Computed values

Cl₅Cs₂Mo (P4/mmm) by r²SCAN (remark: not the ground state) => volume 34.9 Å³ per atom
AlBa₂O₆Ta (Fm3̄m), ε_[001] = +1.5%, uniaxial by CAM-B3LYP => calculated smallest direct gap 8.266 eV
Zr3GeO8 (I-42m), -1% biaxial strain in the (110) plane by HSE12s => calculated band gap 5.94 eV
Ga₂N₄SiZn (I4̄2m), fixed ZnGa₂GeN₄ cell by evGW0@PBEsol => calculated band gap 3.80 eV
AgCaSb (F4̄3m) by vdW-DF-cx (remark: without LO-TO splitting) => highest zone-center phonon 186 cm⁻¹
Al3In2NAs4 (Imm2) by MACE-MPA-0 (machine-learned potential) => volume 22.4 Å³ per atom
AgLiSe₆Ta₂ (R3) by LDA => volume 21.3 Å³ per atom
MnCu2SnTe3Se (Cm), on the lattice of MgCu2SnTe3Se by PBEsol+DMFT => calculated band gap 0.23 eV
Cu₃Pd (P6₃/mmc) by GGA-PBEsol => formation energy -0.09 eV per atom
Fr₂H₄Zn (I4/mmm) by DD-r2SCANH => calculated band gap 2.95 eV
Hg4Te3S (P-43m) by WC => volume 31.4 Å³ per atom
Cs₄Sb₂Zn (R3̄m) by PET-OMAD-S (machine-learned potential) => lowest optical phonon at the zone centre (negative if imaginary) 40.61 cm⁻¹
Pb₃Se₄Zn (I4̄2m), fixed Hg₃ZnSe₄ cell by GGA-PBEsol => calculated band gap 0.00 eV
antiperovskite Sc3InN (Pm-3m) by r2SCAN+rVV10 => volume 17.5 Å³ per atom; vs experimental value: volume = 17.60 Å³/atom (diffraction)
wurtzite BP (P63mc), +1.6% uniaxial strain along [11-20], other dimensions held by PET-OMat-S (machine-learned potential) => lowest optical phonon at the zone centre (negative if imaginary) 215.3 cm⁻¹
Pb4CdS3Se2 (I4mm) by r²SCAN => hole mass (harmonic mean over directions) 0.249 m_e